Computed values

WMoSSe3 [P3m1] | PBE+D3(BJ) | volume: 19.1 Å³/atom
Cu2O [Pn-3m], at 4 GPa | SevenNet-l3i5 (machine-learned potential) | volume: 12.6 Å³/atom [experiment: Cu2O (Pn-3m) at ambient pressure: volume = 12.96 Å³/atom (diffraction)]
ZrBr3 [P6_3/mcm] | r2SCAN+rVV10 (remark: doubtful) | density of states within about 0.2 eV of the Fermi level: 0.316 states/eV per atom
TlBr, sheet | SCAN | ionization potential: 5.59 eV
AuTlS2 [P3m1] | LDA | computed band gap: 0.00 eV
B3NP2 [Imm2] | PBEsol | formation energy: -0.43 eV/atom
GeSiO4 [C2], +1.5% [100] uniaxial strain | PBE | energy relative to the unstrained cell: 0.564 meV/atom | uniaxial stress, positive in tension: 0.907 GPa
PbHg2SeTe2 [Imm2], using the PbCd2SeTe2 cell parameters | PBEsol (remark: doubtful) | hole mass (harmonic mean over directions): 0.613 m_e
ZnGaPS [R3m], -1.5% biaxial strain in the (0001) plane | GW (G0W0 from PBE) | computed smallest direct gap: 2.800 eV
AgFeAsCl [R3m] | MACE-MPA-0 (machine-learned potential) (remark: not the ground state; doubtful: it relaxed to a cell whose proportions differ from the given one's by over 8%) | formation energy: -0.10 eV/atom
ZrSi [Fm-3m], using the ZrAs cell parameters | PBE | elastic constant C44: 22.89 GPa
w-BN [P63mc], -3% biaxial strain in the (10-10) plane | HSE06@PBE | computed band gap: 6.42 eV [experiment: unstrained BN (hexagonal, P63/mmc): band gap = 5.95 eV]